DFT results

PBEsol predicts that Mn3As2O8 (space group P-1) (remark: not the ground state; without LO-TO splitting) has an ω_max(Γ) of 782 1/cm.
PET-OMAD-S (machine-learned potential) gives Mo₅NbTi₂ (space group P4₂/mmc, #131) a V/N of 15.5 A^3/atom.
r²SCAN+D3(BJ) gives Bi₄InSe₇ (space group P3̄m1, #164) (+2% isotropic strain within the (0001) plane) a lattice strain perpendicular to the (0001) planes of -2.498 %.
r²SCAN predicts that Fe₂TiSi (space group Fm3̄m, #225) (cell parameters taken from TiFe₂Ge) has a mean nearest-neighbour distance of 2.485 Å and an average distance from the Si site to its 8 nearest neighbors of 2.485 Å.
MS2 gives KFeTa2O6 (space group Fm-3m) (remark: not the ground state) a spin polarization near the Fermi level of -75.00 % and a largest atomic spin magnetic moment of 3.074 μ_B.
r²SCAN gives NiLaCd₂ (space group Cmcm, #63) an electronic density of states near the Fermi level (within about 0.2 eV) of 0.459 states/eV per atom.
r²SCAN+D3(BJ) predicts that SnCu₂Te₃ (space group Imm2, #44) (pressure: 1 GPa) has a V/N of 27.7 A^3/atom.
WC gives FePt2Co (space group Pmmm) an electronic density of states near the Fermi level (within about 0.2 eV) of 1.012 states/eV per atom, an average electron speed at the Fermi level of 3.103 10⁵ m/s, a spin polarization near the Fermi level of -58.99 % and a largest atomic spin magnetic moment of 2.946 μ_B.
PET-OMAD-S (machine-learned potential) gives Pb₂SrTe₃ (space group P3̄m1, #164) (remark: without LO-TO splitting) an ω_max(Γ) of 133 1/cm.
MN15-L predicts that InAu2Sb (space group P4/mmm) (+1% uniaxial strain along [100], other dimensions held) has a calculated energy band gap of 0.00 eV.
HSE12s+SOC gives MgGaZn₂ (space group Pmma, #51) (-2% [001] uniaxial strain) a calculated energy band gap of 0.00 eV.
PBEsol+D3 predicts that ordered NaBr₀.₅I₀.₅ (space group Imma, #74) has a B0 of 22 GPa.
SCAN0 predicts that AlBrI₂ (space group P1̄, #2) (pressure: 2 GPa) has a calculated energy band gap of 4.69 eV.
HSE06 predicts that barium metastannate (BaSnO₃) (space group P2₁/m, #11) has an average distance from the Sn site to its 5 nearest neighbors of 2.025 Å.
r²SCAN+D3(BJ) gives PtSn2Nb2S10 (space group P-3m1) (at 2 GPa) a unit-cell parameter a of 3.505 Å, a length of lattice vector c of 27.85 Å, a density of 5.262 g/cc, a mean nearest-neighbour distance of 2.481 Å, a minimum first-shell distance around Sn of 2.523 Å and a first-shell Sn bond distance (max.) of 2.523 Å.
r²SCAN predicts that sodium trichloride (NaCl₃) (space group R3̄m, #166) (+0.5% [11̄00] uniaxial strain) (remark: doubtful: the cells may differ in a second way, such as a distortion that only some of them made, so their differences needn't come from the stated change) has a V/N of 28.5 A^3/atom.
rev-vdW-DF2 predicts that B₂S₂O₉ (space group C2, #5) (+0.5% isotropic strain within the (001) plane) (remark: doubtful) has a direction-averaged hole mass mh (harmonic mean) of 2.780 m0.
TASK predicts that HgPbTe₂ (space group C2/m, #12) has an electronic density of states near the Fermi level (within about 0.4 eV) of 0.273 states/eV per atom.
SevenNet-0 (machine-learned potential) gives Hg3Mn3Se2Te4 (space group P3m1) a B0 of 38 GPa.
PBEsol gives AlNi₆Cr (space group P4/mmm, #123) (cell parameters taken from CrNi₆Sn) (remark: doubtful: a control may not isolate what it is meant to, or may not be quite as described) a largest atomic spin magnetic moment of 1.605 μ_B.
r²SCAN+D3(BJ) predicts that C₁₂H₈N₂O₄ (space group P1̄, #2) has a V/N of 9.2 A^3/atom. When it is measured, the volume is 9.78 Å³/atom (298 K, diffraction).
r²SCAN predicts that MgIrSn2 (space group Cmcm) (-3% uniaxial strain along [001]) has a unit-cell parameter a of 4.147 Å, a lattice parameter b of 9.906 Å, a length of lattice vector c of 7.874 Å, a density of 9.322 g/cc, a mean nearest-neighbour distance of 2.744 Å and a minimum first-shell distance around Ir of 2.724 Å.
PBEsol predicts that TaLaP₂ (space group R3̄m, #166) has a V/N of 19.9 A^3/atom.
vdW-DF2 predicts that CrLi₃H₆ (space group C2/m, #12) (remark: doubtful) has a direction-averaged hole mass mh (harmonic mean) of 6.475 m0.
mBJ predicts that BaSnHf2O6 (space group Pmm2) has a calculated minimum direct band gap of 3.984 eV.
r²SCAN predicts that Cu₃MoTi₃ (space group R3m, #160) (pressure: 4.5 GPa) has a volumetric change of -3.040 %.
r²SCAN gives Mg2HgS2Te (space group I-4m2) an effective mass of electrons of 0.21 m0.
PBE0-1/3 gives GeSb₄Se₇ (space group P3̄m1, #164) (remark: doubtful) a calculated energy band gap of 1.22 eV.
PET-OMat-S (machine-learned potential) predicts that RhCo₂Fe (space group C2/m, #12) has a shear modulus (VRH average) of 99.54 GPa, a Young's modulus (Voigt–Reuss–Hill average) of 225.2 GPa, an energy difference ΔE with respect to the I4̄m2 phase of 17.99 meV/atom, a ν (Hill average) of 0.131, a longitudinal sound speed in the polycrystalline material of 4.853 km s⁻¹ and a shear sound speed (polycrystalline) of 3.161 km s⁻¹.
PBEsol gives Ni₂Rh₃ (space group R3̄m, #166) a heat of formation of 0.07 eV/atom.
r²SCAN predicts that RhCaRbF₆ (space group F4̄3m, #216) has a calculated energy band gap of 2.70 eV.
rev-vdW-DF2 gives ReW₂SSe₅ (space group Cm, #8) (+3% isotropic strain within the (001) plane) an electronic density of states near the Fermi level (within about 0.2 eV) of 0.532 states/eV per atom, a strain energy of 17.66 meV/atom and an avg. in-plane stress (+ = tension) of 4.489 GPa.